Computed values

With PBE0, we obtain for InOOH-type ScO(OH) a calculated band gap of 7.08 eV.

With GW (G₀W₀@r2SCAN), we obtain for GaAl3As4 (P-4m2, #115) (start: r²SCAN) a calculated band gap of 2.36 eV. Measurements on Ga0.25Al0.75As (alloy, F-43m) find a band gap of 2.0 eV (300 K, indirect, Schottky barrier photoresponse).

With hybrid DFT (HSE06), we obtain for NaMnF5 (Immm, #71) a calculated band gap of 3.93 eV.

Calculations on BaSiO3 (Pbcm) with r2SCAN+rVV10 yield a calculated band gap of 5.32 eV.

With hybrid DFT (HSE06), we obtain for CrS (Cccm, #66) a calculated band gap of 2.37 eV.

With hybrid DFT (HSE06), we obtain for Sm6O8(O2) (C2/m, #12) (remark: 4f levels left out) a calculated band gap of 5.20 eV.

With DD-r2SCANH with spin-orbit coupling, we obtain for 2H-LiTaS2 a calculated band gap of 1.20 eV.

Calculations on HfI2Cl (Amm2, #38) with hybrid DFT (HSE06) yield a calculated band gap of 0.99 eV.

With DFT (PBE), we obtain for FeSi4P4 (P1, #1) a calculated band gap of 0.97 eV. Experiment gives it a band gap of 1.18 eV (powder, diffuse reflectance).

Calculations on layered perovskite Rb2MnF4 with r2SCANh yield a calculated band gap of 4.36 eV.

Calculations on La6Hg3Sb8 (C2, #5) with hybrid DFT (HSE06) yield a calculated band gap of 0.00 eV.

Calculations on NaCuTe (P4/nmm, #129) with an optimally tuned hybrid with spin-orbit coupling yield a calculated band gap of 1.97 eV.

Calculations on AgO (P42/mmc, #131) with hybrid DFT (HSE06) yield a calculated band gap of 0.00 eV. When AgO (monoclinic, P21/c) is measured, the band gap is 0.7 eV.

With hybrid DFT (HSE06), we obtain for K2AgCuF6 (R3, #146) a calculated band gap of 2.39 eV.

Calculations on BaNi2O4 (P6322, #182) with r2SCAN+U yield a calculated band gap of 1.98 eV.

With r2SCAN+rVV10, we obtain for BaSrBiS4 (P21, #4) a calculated band gap of 0.70 eV.

With hybrid DFT (HSE06), we obtain for Mg2Cd3S5 (R3m, #160) a calculated band gap of 2.66 eV.

Calculations on LuSiF7 (P21, #4) with hybrid DFT (HSE06) yield a calculated band gap of 10.14 eV.

Calculations on Ba2HfO4 (I4/mmm) with hybrid DFT (HSE06) yield a calculated band gap of 4.86 eV.

With DFT (PBE), we obtain for LiCaF3 (R-3c) a calculated band gap of 6.98 eV.

With GW (G₀W₀@r2SCAN), we obtain for ZnS2O7 (C2, #5) a calculated band gap of 8.63 eV.

With hybrid DFT (HSE06), we obtain for CsKAu2 (C2/c, #15) a calculated band gap of 1.50 eV.

With r2SCAN+U, we obtain for BaSrCo2O5 (Pmmm, #47) a calculated band gap of 1.17 eV.

With DFT (r2SCAN), we obtain for KCu4Cl5 (P21, #4) (treated as non-magnetic) a calculated band gap of 1.33 eV.